Task: estimate the PBEsol result for VPtNi [Imm2, No. 44] (+2% axial strain in the [100] direction).
Answer: lattice parameter a 2.705 Å, cell parameter along the b axis 3.563 Å, unit-cell edge length c 7.929 Å, density 13.24 g cm⁻³, mean NN distance 2.568 Å and shortest bond length from V to its first coordination sphere 2.554 Å

Q: What does PBE+D3(BJ) give for Al₂NP [P3m1, No. 156]?
A: The mean atomic volume is 14.9 Å^3/atom.

Q: What does r2SCAN give for GaAl5Sb3As3 [P3m1]?
A: The formation energy is -0.37 eV/atom.

Task: estimate the r2SCAN result for CrSeO3F [P21/c].
Answer: largest atomic spin magnetic moment 2.870 Bohr magnetons

Task: estimate the PBEsol result for scheelite ZrGeO₄.
Answer: effective mass of electrons 0.86 mₑ

Task: estimate the PBEsol result for PbZrO3 [Amm2] (+1.6% biaxial strain in the (010) plane).
Answer: computed minimum direct band gap 2.840 eV

Q: What does PET-OMat-S (machine-learned potential) give for AuCdSb [F4̄3m, No. 216] (+2.4% axial strain in the [001] direction)?
A: The E_strained − E_unstrained is 0.523 meV atom⁻¹ and the uniaxial normal stress (compression negative) is 0.263 GPa.

Task: estimate the PET-OMat-S (machine-learned potential) result for MoSiC₂ [P6₃mc, No. 186] (biaxially strained by +1% in the (101̄0) plane).
Answer: E_strained − E_unstrained 2.481 meV atom⁻¹ and mean in-plane stress (negative in compression) 3.696 GPa

Task: estimate the r2SCAN result for PtNiSi [F4̄3m, No. 216] (biaxially strained by +3% in the (110) plane).
Answer: DOS near EF (about ±0.2 eV) 0.428 states/eV per atom and average band velocity magnitude at EF 6.454 10⁵ m/s

Q: What does PBE+D3 give for a sheet of Ge2CO2 (-3% biaxial strain in its plane)?
A: The EA is 6.03 eV.

Q: What does PET-MAD-S 1.6 (machine-learned potential) give for Pt₂NiCuAl₅ [P3m1, No. 156] (+1.5% axial strain in the [0001] direction)?
A: The mean atomic volume is 16.4 Å^3/atom.

Task: estimate the LDA result for hcp Co [P6₃/mmc, No. 194].
Answer: DOS near EF (about ±0.2 eV) 0.908 states/eV per atom, average band velocity magnitude at EF 3.325 10⁵ m/s, spin polarization around the Fermi energy -52.39 % and largest atomic spin magnetic moment 1.568 Bohr magnetons
In the lab, it shows an ordered moment of 1.72 μB (for Co, 0 K, neutron diffraction).

Task: estimate the PBE result for AgIn [P6̄m2, No. 187] (uniaxial strain ∥ [112̄0]: +2.25%, transverse dimensions constant).
Answer: mean NN distance 3.006 Å, shortest bond length from Ag to its first coordination sphere 3.006 Å and largest Ag–ligand distance in the first coordination shell 3.321 Å

Q: What does r2SCAN give for Ni₂CuSn [F4̄3m, No. 216] (at p = 4.5 GPa)?
A: The mean atomic volume is 12.7 Å^3/atom.
Experiment gives Ni2CuSn (Fm-3m) at ambient pressure a volume of 13.05 Å³/atom (diffraction).

Q: What does LDA give for InGaP2 [P3m1]?
A: The computed minimum direct band gap is 0.627 eV.
As measured, Ga0.5In0.5P (alloy, F-43m) has a band gap of 1.85 eV (direct).

Task: estimate the PBEsol result for a nanosheet of Hf₂ZrTi₂S₁₀ (uniaxial ΔL/L0 = +0.5% along the in-plane direction orthogonal to a shortest lattice vector).
Answer: harmonic average of the effective mass of holes over crystal directions 0.193 mₑ, E_strained − E_unstrained 0.125 meV atom⁻¹ and σ2D (uniaxial, tensile positive) 0.389 N/m

Q: What does PBE+D3(BJ) give for HfSnS₄ [P3̄m1, No. 164] (-0.5% axial strain in the [112̄0] direction)?
A: The E_strained − E_unstrained is 0.225 meV atom⁻¹ and the uniaxial normal stress (compression negative) is -0.648 GPa.

Task: estimate the PBEsol result for Li₃Zr₂Ir₃B [R3m, No. 160] (-1.5% axial strain in the [0001] direction).
Answer: mean atomic volume 13.7 Å^3/atom

Q: What does PBE give for ordered Sn₀.₅Ge₀.₅ [I4̄m2, No. 119]?
A: The mean atomic volume is 23.8 Å^3/atom.

Q: What does PBE+U give for Ti2Mn3O8 [Cmce]?
A: The formation energy is -2.64 eV/atom.

Q: What does PET-OMat-S (machine-learned potential) give for Si4GeSn3 [P2]?
A: The bulk modulus B0 is 56 GPa.

Task: estimate the PBE result for GaVC₂ [P6₃mc, No. 186].
Answer: harmonic average of the effective mass of holes over crystal directions 0.532 mₑ, Voigt–Reuss–Hill shear modulus 57.57 GPa, VRH-averaged elastic modulus E 154.2 GPa, C11 262.1 GPa and C12 134.1 GPa

Task: estimate the PET-OMat-S (machine-learned potential) result for HfZrFeAl [F4̄3m, No. 216].
Answer: minimum optical phonon frequency ω_min at the Γ point (imaginary modes negative) 73.28 1/cm

Task: estimate the LDA result for ordered Ga₀.₅Al₀.₅Sb [R3m, No. 160] (-1.5% axial strain in the [0001] direction).
Answer: mean atomic volume 27.8 Å^3/atom

Q: What does SevenNet-l3i5+D3(BJ) (machine-learned potential) give for WSSe [R3m, No. 160] (biaxially strained by +0.75% in the (0001) plane)?
A: The minimum optical phonon frequency ω_min at the Γ point (imaginary modes negative) is 162.8 1/cm.

Q: What does MACE-MPA-0 (machine-learned potential) give for millerite (NiS) [R3m, No. 160]?
A: The total energy with respect to the P3̄m1 structure is -85.57 meV atom⁻¹.

Task: estimate the PBE result for alpha-MnAs.
Answer: density 6.706 g cm⁻³, mean NN distance 2.528 Å, lattice parameter a 3.672 Å, unit-cell edge length c 5.507 Å and mean distance d_avg of the 6 nearest atoms from the As site 2.528 Å
In experiments on it, the density is 6.18 g/cm³ and a = 3.721, c = 5.707 Å (hexagonal NiAs-type, 300 K, powder XRD).

Q: What does PET-OMat-S (machine-learned potential) give for Cr2Nb2C3Si [P3m1] (+1% biaxial strain in the (0001) plane, other dimensions held)?
A: The E_strained − E_unstrained is 3.187 meV atom⁻¹ and the mean in-plane stress (negative in compression) is 4.427 GPa.

Task: estimate the PBE+D3(BJ) result for InGaS2 [R3m].
Answer: mean atomic volume 23.6 Å^3/atom

Task: estimate the PBEsol result for Y₂InN₃ [I4/mmm, No. 139].
Answer: minimum optical phonon frequency ω_min at the Γ point (imaginary modes negative) 103.2 1/cm

Task: estimate the PBE result for NbW [Pm3̄m, No. 221].
Answer: formation energy -0.04 eV/atom

Task: estimate the PBEsol result for NbSTe [F4̄3m, No. 216] (remark: doubtful: the cell is unstable against strain in DFT).
Answer: C11 16.23 GPa, C12 57.68 GPa and C44 -15.38 GPa